DFT results

## CdSnCl6 (space group R-3)
HSE06 results
theoretical E_g: 3.23 eV

## Ba2CaWO6 (space group Fm-3m)
HSEsol results
theoretical E_g: 4.30 eV
measured: Ba2CaWO6 (I4/m): optical gap = 3.6 eV (at room temperature, from the onset of optical absorption)

## WAl5 (space group R32), +3.6% uniaxial strain along [1-100]
r2SCAN results
theoretical E_g: 0.00 eV

## Ga4AlP4As (space group Imm2), -0.8% biaxial strain in the (010) plane
PBEsol results
theoretical E_g: 1.26 eV

## ordered SnSe0.8Te0.2 (space group #166)
HSE06 results
theoretical E_g: 0.00 eV
measured: SnSe0.8Te0.2 (alloy, Pnma): optical gap = 0.6 eV (298 K, Te content approximately 20%, near solubility limit)

## Ni2Co3 (space group #166)
rev-vdW-DF2 results
theoretical E_g: 0.00 eV

## Si2GeSn (space group P3m1)
SCAN results
theoretical E_g: 0.00 eV

## MgCdZnWO6 (space group #146)
DD-RSH-CAM results
theoretical E_g: 5.34 eV

## MgCdZnO3 (space group #156), at 10 GPa
HSE06 results
theoretical E_g: 1.93 eV

## La4Se3SCl4 (space group #6), +1.2% biaxial strain in the (001) plane
M08-HX results
theoretical E_g: 4.37 eV

## Ba2SrSO6 (space group #225)
optB88-vdW results
theoretical E_g: 3.05 eV

## ZrZn2Ga (space group #225)
HISS+SOC results
theoretical E_g: 0.00 eV

## LiLuSiCO6 (space group R3)
B1WC results
theoretical E_g: 5.49 eV

## In5Al2AsSb6 (space group #160)
HSE06 results
theoretical E_g: 0.19 eV

## BeCd2S3 (space group #164)
N12-SX results
theoretical E_g: 1.14 eV

## Ba2FeTaO6 (space group #225)
LDA+U results
remark: not the ground state
theoretical E_g: 1.51 eV